First-principles data

Compound & Symmetry & System & Method & Result & measured \\
\hline
TiRu2 & I4/mcm & - & r2SCAN & electronic density of states near the Fermi level (within about 0.4 eV) 0.993 states/eV per atom & - \\
B2 NiAl & Pm-3m & - & PBEsol & electronic density of states near the Fermi level (within about 0.4 eV) 0.435 states/eV per atom; Voigt–Reuss–Hill shear modulus 82.22 GPa; Young's modulus E in the Hill approximation 213.0 GPa; elastic stiffness constant C$_{11}$ 227.4 GPa; elastic stiffness constant C$_{12}$ 146.4 GPa; elastic stiffness constant C$_{44}$ 131.6 GPa & shear modulus = 71.5 GPa (polycrystal, 295 K), Young's modulus = 206 GPa (B2), C11 = 199 GPa, C12 = 135.4 GPa (single crystal), C44 = 112 GPa (B2, single crystal, 298 K) \\
Ti$_{2}$CN & P4/mmm & - & PBEsol & electronic density of states near the Fermi level (within about 0.4 eV) 0.309 states/eV per atom; Voigt–Reuss–Hill shear modulus 209.6 GPa; Young's modulus E in the Hill approximation 504.7 GPa; maximum phonon frequency at Γ (simulation cell) 619.5 1/cm; mixing energy relative to TiC and TiN in the Fm$\bar{3}$m structure -34.91 meV/atom; Poisson's ratio (Hill) 0.204 & Ti2CN (alloy, Fm-3m): Young's modulus = 430 GPa (sound velocity), Poisson's ratio = 0.17 (sound velocity) \\
lithium & Im$\bar{3}$m & bcc starting configuration & PBEsol & electronic density of states near the Fermi level (within about 0.4 eV) 0.483 states/eV per atom; Voigt–Reuss–Hill shear modulus 4.18 GPa; Young's modulus E in the Hill approximation 11.36 GPa; elastic stiffness constant C$_{11}$ 14.50 GPa; elastic stiffness constant C$_{12}$ 13.05 GPa; elastic stiffness constant C$_{44}$ 10.71 GPa & shear modulus = 4.2 GPa (β (bcc, A2)), Young's modulus = 11.47 GPa, C11 = 13.4 GPa (bcc, single crystal, 195 K, adiabatic), C12 = 11 GPa (A2, single crystal, 298 K, adiabatic), C44 = 9.6 GPa (single crystal) \\